Simulation summary

monoclinic ferric oxide (C2/c); DFT-HSE06; volume: 10.8 Å³ per atom [measured: volume = 10.07 Å³/atom (293 K, diffraction)]
trigonal Rh<sub>3</sub>Mn<sub>2</sub>Ge (P-3m1); r2SCAN+rVV10; net magnetic moment: 1.52 μB per atom
monoclinic Tc<sub>2</sub>V<sub>3</sub>F<sub>15</sub> (Cm); r2SCAN+U; theoretical band gap: 0.00 eV
BaBi2F8 (Imm2); DFT-PBE; theoretical band gap: 4.50 eV
Ba3Pt2AuAs3 (P-62m); DFT-r2SCAN; formation energy: -1.12 eV per atom
cubic RhFe<sub>2</sub>V (F-43m); DFT-r2SCAN; formation energy: -0.14 eV per atom
Li2MnTeO6 (Pnn2); DFT-PBE; theoretical least direct gap: 1.79 eV
rhombohedral Nb<sub>3</sub>TiO<sub>6</sub> (R-3); DFT-r2SCAN; theoretical least direct gap: 0.89 eV
tetragonal Rh<sub>4</sub>Ni<sub>7</sub>H<sub>4</sub> (I4/mmm); DFT-r2SCAN (remark: the magnetic order is undecided); net magnetic moment: 0.44 μB per atom
trigonal Ta<sub>3</sub>Ti<sub>2</sub>C<sub>4</sub>F (P-3m1); r2SCAN+rVV10; density: 10.38 g/cm³; energy above competing phases: 10 meV/atom; cohesive energy: 7.90 eV/atom; states at Fermi level: 0.27 per eV per atom
triclinic AuPtF<sub>6</sub> (P-1); DFT-r2SCAN; net magnetic moment: 0.00 μB per atom
hexagonal MnNbB (P-62m); DFT-r2SCAN; volume: 11.0 Å³ per atom